First-principles data

With DFT-r2SCAN, we obtain for Hg2Ti4N3 [P-3m1] a shear modulus of 68 GPa and an elastic modulus of 179 GPa.
Calculations on Na2O [No. 225] with DFT-r2SCAN yield a volume per atom of 13.8 Å^3/atom. Experiment gives it a volume of 14.25 Å³/atom (diffraction).
Calculations on Zn3Ga6AlGe3N13 [No. 173] with DFT-HSE06 yield a theoretical Eg^dir of 2.81 eV and a theoretical Eg^SOC of 2.81 eV.
With G₀W₀@r²SCAN, with spin-orbit coupling where it matters, averaged at 300 K, over all directions, we obtain for InAlO3 [No. 62] (start: r²SCAN, carriers: electrons) a mean G₀W₀ electron effective mass of 0.30 m₀.